First-principles data

[r2SCAN] B₃Al₅As₃Sb₅ [No. 160]: D_calc = 4.527 g/cm³, mean NN distance = 2.376 Å, a-axis lattice constant = 3.997 Å, cell length c = 79.62 Å, mean bond length between the B site and its 4 nearest neighbours = 2.357 Å
[r2SCAN] Ni3PdPt4Ga4 [Cm]: D_calc = 13.50 g/cm³, mean NN distance = 2.500 Å, a-axis lattice constant = 7.558 Å, unit cell dimension b = 8.136 Å, cell length c = 5.668 Å, angle between the a and c axes of the conventional cell = 108.7 °
[r2SCAN] Co₂Pt₂Ni₃ [No. 8]: D_calc = 13.36 g/cm³, mean NN distance = 2.529 Å, a-axis lattice constant = 8.105 Å, unit cell dimension b = 3.665 Å, cell length c = 5.792 Å, angle between the a and c axes of the conventional cell = 98.59 °
[PBEsol] Al₅Ga₂P₆As [No. 160]: D_calc = 3.065 g/cm³, mean NN distance = 2.371 Å, a-axis lattice constant = 3.884 Å, cell length c = 66.57 Å, mean bond length between the Al site and its 4 nearest neighbours = 2.378 Å
[r²SCAN+rVV10] Hf2Pt2S3Se5 [Pm]: D_calc = 7.660 g/cm³, mean NN distance = 2.519 Å, a-axis lattice constant = 6.352 Å, unit cell dimension b = 3.669 Å, cell length c = 11.52 Å, angle between the a and c axes of the conventional cell = 90.04 °
[r2SCAN] NbS [Fm-3m]: D_calc = 6.478 g/cm³, mean NN distance = 2.521 Å, a-axis lattice constant = 5.041 Å, shortest interatomic distance involving Nb = 2.521 Å
[r2SCAN] Ta3VN5 [Cm]: D_calc = 11.32 g/cm³, mean NN distance = 2.064 Å, a-axis lattice constant = 9.615 Å, unit cell dimension b = 4.212 Å, cell length c = 6.755 Å, angle between the a and c axes of the conventional cell = 134.6 °
[r²SCAN+rVV10] GeMnSe₄ [No. 12]: D_calc = 5.613 g/cm³, mean NN distance = 2.495 Å, a-axis lattice constant = 13.22 Å, unit cell dimension b = 3.575 Å, cell length c = 6.250 Å, angle between the a and c axes of the conventional cell = 117.4 °
[r2SCAN] Ga₄NP₂As [No. 156]: D_calc = 4.806 g/cm³, mean NN distance = 2.226 Å, a-axis lattice constant = 3.734 Å, cell length c = 12.30 Å, average distance from the Ga site to its first coordination shell = 2.291 Å
[PBEsol] TiNb₂NiSi₄ [No. 6]: D_calc = 5.844 g/cm³, mean NN distance = 2.405 Å, a-axis lattice constant = 4.917 Å, unit cell dimension b = 3.706 Å, cell length c = 6.406 Å, angle between the a and c axes of the conventional cell = 99.91 °
[r2SCAN] cubic perovskite barium titanate: D_calc = 6.077 g/cm³, mean NN distance = 2.163 Å, a-axis lattice constant = 3.994 Å, shortest interatomic distance involving Ti = 1.997 Å [lab value: density 6.02 g/cm³ (cubic), a = 4.012 Å (perovskite)]
[PBEsol] NbCo₂Al₆ [No. 69]: D_calc = 4.896 g/cm³, mean NN distance = 2.494 Å, a-axis lattice constant = 4.265 Å, unit cell dimension b = 9.055 Å, cell length c = 13.09 Å, mean bond length between the Co site and its 14 nearest neighbours = 2.777 Å
[PBEsol] L12 PuPd₃ [No. 221] (remark: not the ground state): D_calc = 13.81 g/cm³, mean NN distance = 2.882 Å, a-axis lattice constant = 4.076 Å, mean bond length between the Pd site and its 12 nearest neighbours = 2.882 Å [lab value: a = 4.105 Å (diffraction)]
[r2SCAN] Ni3C [Pnma]: D_calc = 8.576 g/cm³, mean NN distance = 1.921 Å, a-axis lattice constant = 4.899 Å, unit cell dimension b = 6.711 Å, cell length c = 4.431 Å, shortest interatomic distance involving Ni = 1.900 Å [lab value: Ni3C (R-3c): density 7.957 g/cm³ (298 K)]
[PBEsol] CdCrSi₄O₁₀ [No. 130]: D_calc = 3.565 g/cm³, mean NN distance = 1.681 Å, a-axis lattice constant = 7.329 Å, cell length c = 15.15 Å, mean bond length between the Cd site and its 4 nearest neighbours = 2.283 Å
[r2SCAN] Mn₅Rh [No. 123]: D_calc = 6.848 g/cm³, mean NN distance = 2.675 Å, a-axis lattice constant = 3.128 Å, cell length c = 9.357 Å, average distance from the Mn site to its first coordination shell = 2.832 Å
[r²SCAN+rVV10] SnPtS4 [C2/m]: D_calc = 5.841 g/cm³, mean NN distance = 2.423 Å, a-axis lattice constant = 11.40 Å, unit cell dimension b = 3.607 Å, cell length c = 6.222 Å, angle between the a and c axes of the conventional cell = 100.9 °
[PBEsol] uranium antimonide [No. 194], initially NiAs-type: D_calc = 10.62 g/cm³, mean NN distance = 3.050 Å, a-axis lattice constant = 4.634 Å, cell length c = 6.051 Å, shortest interatomic distance involving U = 3.026 Å [lab value: USb (NaCl type, Fm-3m): density 9.98 g/cm³]
[r2SCAN] A15 V₃Al, (001) biaxial strain, ε = +0.5%: D_calc = 5.474 g/cm³, mean NN distance = 2.418 Å, min. V–1NN distance = 2.325 Å, distance from V to its farthest first-shell neighbor = 2.953 Å, perpendicular strain ε_⊥ along the (001) normal = -1.477 %
[r2SCAN] Li₅BiO₅ [No. 12]: D_calc = 4.655 g/cm³, mean NN distance = 1.980 Å, a-axis lattice constant = 9.800 Å, unit cell dimension b = 4.200 Å, cell length c = 5.943 Å, angle between the a and c axes of the conventional cell = 109.3 °
[PBEsol] Co₂Ti₃Al₃ [No. 123]: D_calc = 5.128 g/cm³, mean NN distance = 2.559 Å, a-axis lattice constant = 2.796 Å, cell length c = 14.19 Å, mean bond length between the Ti site and its 14 nearest neighbours = 2.856 Å
[r2SCAN] Ca₃ZnO [No. 221], (110) biaxial strain, ε = -1%: D_calc = 3.064 g/cm³, mean NN distance = 2.582 Å, min. O–1NN distance = 2.378 Å, distance from O to its farthest first-shell neighbor = 2.397 Å, perpendicular strain ε_⊥ along the (110) normal = 0.579 %
[PBEsol] La2Pd3ZnSb4 [P-4m2]: D_calc = 8.490 g/cm³, mean NN distance = 2.791 Å, a-axis lattice constant = 4.581 Å, cell length c = 10.71 Å, average distance from the Pd site to its first coordination shell = 2.663 Å
[r²SCAN+D3(BJ)] HfTiTe₄ [No. 10]: D_calc = 7.077 g/cm³, mean NN distance = 2.800 Å, a-axis lattice constant = 6.628 Å, unit cell dimension b = 3.881 Å, cell length c = 6.720 Å, angle between the a and c axes of the conventional cell = 90.03 ° [lab value: c = 6.578 Å (X-ray diffraction, on the paper's own axes)]